Hg₂Nb₂O₇ pyrochlore was studied in DFT (r2SCAN), where its mass density equals 8.06 g/cm^3, its energy relative to competing phases equals -11 meV per atom and its cohesive energy equals 5.06 eV/atom. LiScS₂ (Pmmn, orthorhombic) was studied in r2SCANh, where its computed Eg equals 2.51 eV. CaFe₃Tc₄O₁₂ (Im3̄, cubic) was studied in DFT (r2SCAN), where its magnetic moment equals 0.00 μB per atom. TlAgSe (Pnma, orthorhombic) was studied in DFT (r2SCAN), where its mean atomic volume equals 24.8 Å3/atom. Measurements on it find a volume of 25.11 Å³/atom (diffraction). LiTiOF₃ (Pna2₁, orthorhombic) was studied in DFT (r2SCAN), where its mean atomic volume equals 10.6 Å3/atom. Within DFT (PBE), Ti3Ni4Al (Im-3m) is found to have a mean atomic volume of 13.3 Å3/atom. Within r2SCAN+rVV10, KRe₃O₂N₄ (Amm2, orthorhombic) is found to have a mean atomic volume of 14.0 Å3/atom. Within DFT (r2SCAN), GaGeO₃(OH) (Pmc2₁, orthorhombic) (spin polarisation off) is found to have a ΔHf of -1.74 eV/atom. Within r2SCAN+rVV10, Cs₂Pb₂O₃ (I2₁3, cubic) is found to have a ΔHf of -1.43 eV/atom. TaCo7P2 (I4/mmm) was studied in DFT (r2SCAN), where its highest magnetic moment on any atom equals 0.98 μ_B, its saturation magnetic polarisation Js equals 0.00 T, its unsigned degree of spin polarisation at EF equals 0.0 % and its energetic preference for ferromagnetism over the lowest-lying alternative ordering equals -20.5 meV per magnetic atom. Within r2SCAN+U, Lu2NiIrO6 (P21/c) is found to have a highest magnetic moment on any atom of 1.64 μ_B, a saturation magnetic polarisation Js of 0.11 T and an energetic preference for ferromagnetism over the lowest-lying alternative ordering of 18 meV per magnetic atom. Within hybrid DFT (HSE06), NbSeBr (R3m, rhombohedral) is found to have a computed Eg (direct) of 1.18 eV. Within r2SCAN+rVV10, ZrI₃ (P6₃/mcm, hexagonal) is found to have a mass density of 5.18 g/cm^3, an energy relative to competing phases of -53 meV per atom, a cohesive energy of 3.69 eV/atom and a DOS(EF) of 0.35 per eV per atom. When ZrI3 (P63/mcm) is measured, the density is 5.18 g/cm³ (hexagonal). Within DFT (PBE), MgFe6Ge6 (P6/mmm) is found to have a mean atomic volume of 13.6 Å3/atom. Experiment gives it a volume of 13.76 Å³/atom (diffraction). Within r2SCAN+rVV10, Cu₃In₃SiSe₈ (P4̄, tetragonal) is found to have a mean atomic volume of 24.3 Å3/atom. Within DFT (PBE), Sr(OH)₂ (Pnma, orthorhombic) is found to have a mass density of 3.33 g/cm^3, an energy relative to competing phases of -41 meV per atom and a cohesive energy of 4.32 eV/atom.